{"compound": "ordered Hf0.5Zr0.5Ni3", "space_group": "P63/mmc", "method": "PBEsol", "volume per atom [A^3/atom]": 12.5}
{"compound": "Cs2Ni3Sn7", "space_group": "P6/mmm", "method": "r2SCAN", "volume per atom [A^3/atom]": 31.0}
{"compound": "Ta2BAs", "space_group": "P63/mmc", "method": "PBE", "volume per atom [A^3/atom]": 14.8}
{"compound": "Cr2O(PO4)", "space_group": "C2/c", "method": "r2SCAN+U", "volume per atom [A^3/atom]": 11.2}
{"compound": "trirutile-type MnSb2O6", "method": "r2SCAN+U", "volume per atom [A^3/atom]": 11.7, "experiment": "MnSb2O6 (P321): volume = 11.75 Å³/atom (diffraction)"}
{"compound": "LaNiSiH", "space_group": "P4/nmm", "method": "r2SCAN", "volume per atom [A^3/atom]": 16.1}
{"compound": "WMo2Si6", "space_group": "I4/mmm", "method": "r2SCAN", "volume per atom [A^3/atom]": 13.4}
{"compound": "LuMgTl", "space_group": "F-43m", "method": "r2SCAN", "volume per atom [A^3/atom]": 27.3}
{"compound": "γ-Nb5Si3", "method": "r2SCAN", "volume per atom [A^3/atom]": 16.2, "experiment": "Nb5Si3 (I4/mcm): volume = 16.03 Å³/atom (diffraction)"}
{"compound": "TbPdSb", "space_group": "P63mc", "method": "PBE", "volume per atom [A^3/atom]": 22.9}
{"compound": "ordered TlBr0.5Cl0.5", "space_group": "Fm-3m", "method": "r2SCAN", "volume per atom [A^3/atom]": 30.1}
{"compound": "BaMg4GeAs2", "space_group": "P4/mmm", "method": "r2SCAN+rVV10", "volume per atom [A^3/atom]": 24.1}
{"compound": "TiSnTe", "space_group": "P4/nmm", "method": "r2SCAN", "volume per atom [A^3/atom]": 22.5}
{"compound": "PbS", "space_group": "I4mm", "method": "PBE", "volume per atom [A^3/atom]": 30.9, "experiment": "PbS (Fm-3m): volume = 26.15 Å³/atom (diffraction)"}
{"compound": "Co4F11", "space_group": "P1", "method": "r2SCAN", "volume per atom [A^3/atom]": 13.5}
{"compound": "SrLaCu2O4", "space_group": "I-42m", "method": "PBE", "volume per atom [A^3/atom]": 13.7}